Computed values

| crystal | symmetry | case | functional | remark | result | observed |
|---|---|---|---|---|---|---|
| hexagonal HfVN₂ | P-6m2, no. 187 | - | RPBE | doubtful: it includes the strain energy of another functional's geometry | formation energy -1.01 eV per atom | - |
| trigonal ordered Mg₀.₅Cd₀.₅Te | P3m1, no. 156 | pressure: 4 GPa | GGA-PBEsol | - | relative change in volume ΔV/V0 -8.197 % | - |
| tetragonal TaNb₂C₃ | I4/mmm, no. 139 | - | SevenNet-l3i5 (machine-learned potential) | - | frequency of the lowest Γ-point optical mode (negative values denote imaginary frequencies) 111.3 cm⁻¹ | - |
| monoclinic Ru₃IrO₈ | C2/m, no. 12 | (001) biaxial strain, ε = +1.5% | MACE-MPA-0 (machine-learned potential) | - | V/N 11.1 A^3/atom | - |
| tetragonal VWO₅ | I4mm, no. 107 | - | GGA-PBE | - | ρ 4.418 g cm⁻³; average nearest-neighbor distance ⟨dNN⟩ 1.830 Å; a-axis length 5.130 Å; c-axis lattice parameter 8.993 Å; average distance from the V site to its 5 nearest neighbors 1.836 Å | - |
| tetragonal Mo₂Ag₂Cu | I4mm, no. 107 | +2.25% [100]/[001] shear strain | SevenNet-l3i5 (machine-learned potential) | - | strain energy Es 2.087 meV/atom; shear component of the stress tensor 1.925 GPa | - |
| orthorhombic germanium(II) sulfide | Pnma, no. 62 | (100) biaxial strain, ε = -1% | rev-vdW-DF2 | - | V/N 20.5 A^3/atom | unstrained GeS (Pnma): volume 20.48 Å³/atom (diffraction) |
| cubic Pt₃Sn | Pm-3m, no. 221 | at the lattice parameters of Ti₃Sn | GGA-PBE | - | elastic stiffness coefficient c44 42.03 GPa; Poisson's ratio (Hill) 0.363; aggregate compressional wave velocity VP 3.324 km s⁻¹; speed of sound (shear waves, polycrystal) 1.542 km s⁻¹; θD from the mean sound velocity 197.2 K | - |
| SrCaCu2O4 | P4/mmm | -1% biaxial strain in the (110) plane | GGA-PBEsol | - | average DOS within approximately ±0.2 eV of the Fermi level 0.178 states/eV per atom; strain energy Es 2.259 meV/atom; mean in-plane stress (negative in compression) -2.711 GPa | - |
| monoclinic RuCo | Pm, no. 6 | - | DFT-LDA | - | average DOS within approximately ±0.2 eV of the Fermi level 1.395 states/eV per atom; spin polarization P close to the Fermi level -2.67 %; largest on-site spin moment 1.119 Bohr magnetons | - |
| trigonal WZrS₃Se | P3m1, no. 156 | (0001) biaxial strain, ε = -2.4% | r²SCAN+D3(BJ) | doubtful | average DOS within approximately ±0.2 eV of the Fermi level 0.184 states/eV per atom | - |
| monoclinic ordered Ta₁.₅Nb₀.₅O₅ | Cm, no. 8 | (100) biaxial strain, ε = -1.5% | GGA-PBEsol | - | effective mass of electrons 0.76 mₑ | - |